Task: estimate the r2SCAN result for the (01-11) face of scandium oxysulfide (Sc2O2S) (P-3m1, #164).
Answer: surface energy γ 0.78 J/m2

Q: What does HSE06 give for defect chalcopyrite ZnGa2S4 (I-4) (remark: without LO-TO splitting)?
A: The highest Γ-point phonon frequency is 365 1/cm.

Task: estimate the DD-r²SCANH with spin-orbit coupling result for BiAl(BO3)2 (C2).
Answer: calculated band gap 6.92 eV

Task: estimate the r2SCAN result for ScAl2B6 (P6/mmm, #191).
Answer: solar absorptance of a flat surface 44 %, visible light transmission (VLT) at 10 nm film thickness 54 %, −ε_1/ε_2 at 633 nm 0.44, optical reflectance for 633 nm light 48 %, reflectance difference between polarizations at 633 nm 5 points and avg. imaginary dielectric constant from band-to-band transitions (800–2500 nm) 20.3

Q: What does r2SCAN give for nickel pyrovanadate (Ni2V2O7) (P21/c, #14)?
A: The G-modulus is 60 GPa and the Young's modulus is 154 GPa.

Q: What does r²SCAN+U give for Na4Fe(P3O9)2·2H2O (P-1, #2)?
A: The G-modulus is 13 GPa and the Young's modulus is 34 GPa.

Q: What does r²SCAN+rVV10 give for ordered Ba0.2Sr0.8O (C2/m, #12)?
A: The calculated band gap is 3.35 eV.

Q: What does G0W0 from r²SCAN (with r²SCAN's spin-orbit coupling added) give for Ba2LaTaO6 (C2/m)?
A: The calculated direct QP gap (G₀W₀+SOC) is 5.67 eV and the calculated energy difference between the lowest direct and fundamental quasiparticle gaps (G₀W₀ including spin–orbit coupling) is 0.13 eV.

Q: What does r²SCAN with the gap of HSE06, with independent particles give for MgFe2O4 (Fd-3m)?
A: The imaginary refractive index k of the film at 248 nm is 0.12 and the real part of the film's complex refractive index at 248 nm is 2.40.

Q: What does r²SCANh give for AgGaGeSe4 (I-4, #82)?
A: The calculated band gap is 2.24 eV.
In the lab, Ag0.5Ga0.5Ge0.5Se2 (alloy, I-42d) shows a band gap of 2.01 eV (UV-Vis diffuse reflectance).

Q: What does r2SCAN give for Zn3In2Se6 (R3, #146)?
A: The lattice thermal conductivity along the a axis at 300 K from the Boltzmann transport equation with r2SCAN is 4.18 W/m·K, the κ_ph(300 K) parallel to b from the Peierls–Boltzmann equation at the r²SCAN level is 4.18 W/m·K, the lattice thermal conductivity κ_L in the c direction at 300 K from the phonon BTE with the r2SCAN functional is 4.37 W/m·K, the phonon mean free path at which the normalized cumulative κ_L reaches 0.5 (BTE with r2SCAN, T = 300 K) is 104.2 nm, the average LTC at 300 K excluding isotope scattering, from r2SCAN Boltzmann transport calculations is 4.29 W/m·K and the proportion of heat-carrying phonon scattering due to four-phonon interactions in an r2SCAN BTE calculation at 300 K is 9.1 %.

Task: estimate the HSE06 result for Cs2Mo3O10 (C2/c).
Answer: calculated band gap 4.93 eV